First-principles data

Compound  Symmetry  Case  Method  Result  expt.
Ag (silver)  -  -  DFT (PBEsol)  mean atomic volume 16.6 Å3/atom  volume = 16.87 Å³/atom (diffraction)
BiSbSeTe2  Cm  -2.4% uniaxial strain along [100]  PBE+D3(BJ)  mean atomic volume 30.5 Å3/atom  -
TaTiSiGe  No. 25  -  RPBE  calculated energy band gap 0.00 eV  -
Au2PbP2  No. 63  +0.75% biaxial strain in the (001) plane  vdW-DF-cx  calculated energy band gap 0.00 eV  -
Sr2BN2Br  No. 166  -3% biaxial strain in the (0001) plane  r²SCANh  calculated energy band gap 3.83 eV  -
CoPtGe2Si2  No. 166  -  SevenNet-l3i5 (machine-learned potential)  polycrystalline shear modulus in the Voigt-Reuss-Hill approximation 18.54 GPa; Young's modulus E in the Hill approximation 52.89 GPa; elastic stiffness c11 150.5 GPa; elastic stiffness c12 110.8 GPa; elastic stiffness c13 103.1 GPa; elastic stiffness c33 139.4 GPa  -
SnS  -  sheet, +3.2% uniaxial strain along a shortest lattice vector, other dimensions held  DFT-LDA  min. optical phonon freq. at Γ (imag. as negative) 47.21 cm-1  -
AlN (aluminum nitride)  -  +1% uniaxial strain along [0001]  GW (G0W0@LDA)  calculated minimum direct band gap 5.850 eV  unstrained AlN (adamantine, P63mc): band gap = 6.2 eV (300 K)